First-principles data

formula  symmetry  method  volume [Å³ per atom]  measured
Nb2CoCuSn2  P3m1, No. 156  PET-OMat-S (machine-learned potential)  17.2  -
Ag2CO3  P6_3/mmc, No. 194  PBEsol+D3  13.2  Ag2CO3 (P21/m): volume = 12.57 Å³/atom (diffraction)
PdAu7  Fm-3m, No. 225  SevenNet-l3i5 (machine-learned potential)  17.8  -
FeMo3  Fm-3m  DFT-PBE  14.8  -
ordered Sn0.375Ge0.625  P-43m, No. 215  DFT-PBE  28.4  -
Li2AsPSe4  Cm, No. 8  DFT-PBEsol  20.0  -
full-Heusler Co2FeAl  -  EAM (force field)  12.2  -
Si2As2O  Cmc2_1, No. 36  MACE-MPA-0 (machine-learned potential)  21.2  -
Al2NP  R3m, No. 160  MACE-MPA-0 (machine-learned potential)  15.2  -
BaGa2Au3  P-3m1, No. 164  DFT (LDA)  21.1  -
KCaCO3F  P-6m2, No. 187  PET-OMAD-S+D3(BJ) (machine-learned potential)  13.7  volume = 14.34 Å³/atom (295 K, diffraction)
Ag2PbSiS4  Aem2, No. 39  DFT-PBEsol  22.6  -
CeHfO4  P4/mmm, No. 123  MACE-MPA-0 (machine-learned potential)  12.2  -
ordered LaB2O4Br0.5Cl0.5  P1, No. 1  PBEsol+D3  13.2  -
TaMoO4  P2_1/c, No. 14  PET-OMat-S (machine-learned potential)  11.4  -
HfSn3O8  C2/m, No. 12  SevenNet-l3i5 (machine-learned potential)  12.7  -
TaVC  P3m1  MACE-MPA-0 (machine-learned potential)  12.6  -
ordered GaSb0.7P0.1As0.2  Pm, No. 6  DFT-PBEsol  26.5  -
ordered Ga0.5Al0.5P0.5Sb0.5  R3m, No. 160  DFT-PBEsol  24.3  -
Zr2CN  P4/mmm, No. 123  DFT-PBE  12.6  -
2H-TaS2  -  PBE+D3(BJ)  18.9  volume = 19.18 Å³/atom (diffraction)
ordered AlAs0.5Sb0.5  R3m, No. 160  PET-MAD-S 1.6+D3(BJ) (machine-learned potential)  25.8  -
AlPO4  P21  PET-MAD-S 1.6 (machine-learned potential)  15.4  AlPO4 (P3121): volume = 12.86 Å³/atom (diffraction)
ZrSn3O8  R-3, No. 148  r²SCAN+rVV10  11.2  -
MgTiB4  Immm  PET-MAD-S 1.6 (machine-learned potential)  9.0  -
ordered Hf0.5Zr0.5GeO4  I-4m2, No. 119  DFT-PBEsol  11.7  -
CoNiAl2  P4/mmm, No. 123  PET-OMat-S (machine-learned potential)  11.8  -
zinc-blende HgSe  -  DFT-PBE  30.8  volume = 28.15 Å³/atom (diffraction)
ZrSnS2Se2  Pm  rev-vdW-DF2  24.6  -
BiPTa2O4Se4  Cm  DFT-PBEsol  20.4  -
SnGe2S6  C2  DFT-PBE  25.8  -
Sn3Ge6Se4S2Te3  Cm, No. 8  PET-OMAD-S (machine-learned potential)  24.3  -